Simulation summary

crystal, space group, method, remark, magnetic moment [μB per atom], experiment
Fe₂Ge₃, P-4c2, HSE06 hybrid DFT, -, 0.01, -
LuFe₂O₄, R-3m, MS2, in its own antiferromagnetic order, 0.00, "net moment = 0.414 μB/atom (a saturated moment, from the magnetisation)"
EuMg₂Sb₂, P-3m1, LAK, in its own antiferromagnetic order, 0.00, "saturation moment per atom = 1.4 μB (trigonal CaAl2Si2-type, single crystal, in a saturating field, 1.8 K, isothermal magnetization up to 5.5 T)"
VOCl, Pmmn, r²SCANh, in its own antiferromagnetic order, 0.00, -
L21 Fe₂MnSi, -, vdW-DF3-opt2, in its own antiferromagnetic order, 0.00, "saturation moment per atom = 0.4625 μB (2 K, spontaneous magnetization)"
pyrite-type rhodium diselenide, -, r²SCAN-L, -, 0.00, -
iron orthotitanate (Fe₂TiO₄), Imma, GGA-PBE, -, 0.02, "Fe2TiO4 (spinel, Fd-3m): saturation moment per atom = 0.0514 μB"
delta-titanium dihydride, Fm-3m, r²SCAN+D4, -, 0.07, -
C15 HfV₂, Fd-3m, rVV10, -, 0.00, -
FeV2O4, Fd-3m, r²SCAN+D4, in its own antiferromagnetic order, 0.00, "saturation moment per atom = 0.151 μB (spinel, 4 K)"
manganese distannide (MnSn₂), I4/mcm, BLYP, in its own antiferromagnetic order, 0.00, -
HfAu₂, I4/mmm, MS2, -, 0.00, -
chromium trichloride (CrCl₃), C2/m, PBE+U, -, 0.75, "CrCl3 (rhombohedral low-temperature phase, R-3): saturation moment per atom = 0.75 μB (in a saturating field, 2 K, magnetization)"
chromium(III) sulphate (Cr₂(SO₄)₃), R-3, r²SCAN0, in its own antiferromagnetic order, 0.00, -
monoclinic cupric fluoride, P2₁/c, HSEsol, in its own antiferromagnetic order, 0.00, -
1T-NiTe2, P-3m1, revTPSS, -, 0.00, -
spinel iron chromium sulfide, -, PBE+D3, D3 may have made this false, 0.29, "saturation moment per atom = 0.2686 μB (normal spinel, single crystal, 4.2 K, SQUID magnetometry)"
Cr2N, P-31m, r²SCAN-L, in its own antiferromagnetic order, 0.00, -
uranium(IV) oxide (UO₂), Fm-3m, r²SCAN0, in its own antiferromagnetic order, 0.00, -
tetragonal potassium dioxide, -, GGA-PBE, -, 0.33, -
rock salt cobalt monoxide, Fm-3m, vdW-DF2, in its own antiferromagnetic order, 0.00, -
inverse Heusler Fe₂CoSi, F-43m, HSEsol, -, 1.52, "saturation moment per atom = 1.22 μB (polycrystal, 5 K, SQUID magnetometry at 5 T)"
copper aluminate spinel, -, RPBE, -, 0.14, -
1T-ferrous iodide, -, PBE+U, in its own antiferromagnetic order, 0.00, -